Within PET-OMat-S (machine-learned potential), Li2CaAg3 in P-3m1 is found to have an E$_{form}$ of -0.2 eV/atom.
Within WC, ordered Mg$_{0.75}$Zn$_{0.25}$O in Pm$\bar{3}$m, No. 221 is found to have an E$_{form}$ of -2.5 eV/atom.
Experiment gives NiS2 (Pa-3) a formation enthalpy of -125 kJ/mol, or -0.431 eV per atom. pyrite-type NiS$_{2}$ was studied in revPBE (remark: doubtful: it includes the strain energy of another functional's geometry), where its E$_{form}$ equals -0.1 eV/atom.
MgGeN$_{2}$ in R$\bar{3}$m, No. 166 was studied in PBEsol (remark: doubtful), where its E$_{form}$ equals -0.5 eV/atom.